DFT results

At the r²SCAN level, tetragonal Sc-V-Ru compound ScV<sub>2</sub>Ru<sub>3</sub> (P4/mmm) shows a magnetization M of 0.1 Bohr magnetons per atom. According to r²SCAN, rhombohedral gadolinium bismuth tin oxide (Gd<sub>3</sub>BiSn<sub>4</sub>O<sub>14</sub>) (R-3m) has a magnetization M of 0.3 Bohr magnetons per atom. At the r²SCAN level, orthorhombic cobalt manganese sulfide (Co<sub>2</sub>MnS<sub>4</sub>) (Imma) shows a magnetization M of 0.1 Bohr magnetons per atom. At the r²SCAN level, Fe3Zn2 (P-1) shows a magnetization M of 1.6 Bohr magnetons per atom. According to r²SCAN, orthorhombic Fe-Zn compound FeZn<sub>5</sub> (Cmmm) has a magnetization M of 0.0 Bohr magnetons per atom. At the r²SCAN level, Mn2RuZnN (P4/mmm) shows a magnetization M of 0.0 Bohr magnetons per atom. At the r²SCAN+U+rVV10 level, triclinic potassium silver copper chloride (KAg<sub>2</sub>CuCl<sub>6</sub>) (P1) shows a magnetization M of 0.1 Bohr magnetons per atom. At the r²SCAN+rVV10 level, monoclinic Bi<sub>2</sub>ClCrSe<sub>4</sub> (C2/m) shows a magnetization M of 0.0 Bohr magnetons per atom. At the r²SCAN+rVV10 level, rhombohedral cesium cerium protactinium selenide (Cs<sub>3</sub>CePa<sub>3</sub>Se<sub>8</sub>) (R-3m) shows a magnetization M of 0.4 Bohr magnetons per atom. At the r²SCAN level, orthorhombic nickel palladium antimonide (NiPd<sub>14</sub>Sb) (Amm2) shows a magnetization M of 0.2 Bohr magnetons per atom. According to r²SCAN+U, monoclinic lutetium iron oxide (LuFe<sub>2</sub>O<sub>4</sub>) (Pm) has a magnetization M of 0.0 Bohr magnetons per atom. When LuFe2O4 (R-3m) is measured, the net moment is 0.414 μB/atom (a saturated moment, from the magnetisation). At the r²SCAN level, orthorhombic Ca-La-Ga compound CaLaGa (Cmcm) shows a magnetization M of 0.0 Bohr magnetons per atom. At the r²SCAN+U level, tetragonal lutetium neptunium oxide (LuNpO<sub>4</sub>) (P4/mmm) shows a magnetization M of 0.3 Bohr magnetons per atom. At the r²SCAN+rVV10 level, triclinic sodium iron chloride (NaFeCl<sub>14</sub>) (P1) shows a magnetization M of 0.0 Bohr magnetons per atom. At the r²SCAN level, orthorhombic gadolinium palladium silicide (GdPd<sub>2</sub>Si) (Pnma) shows a magnetization M of 1.8 Bohr magnetons per atom. At the r²SCAN+U level, FeV6Sb3O24 (R3) shows a magnetization M of 0.1 Bohr magnetons per atom.